Computed values

In experiments on CaHPO4 (P1), the volume is 11.05 Å³/atom (diffraction). DFT (r2SCAN) gives CaHPO$_{4}$ (calcium hydrogen phosphate) (P1) a mean atomic volume of 11 Å³/atom.
r2SCAN+U gives BaMn$_{8}$O$_{16}$ (P2/c) an incompressibility of 140 GPa.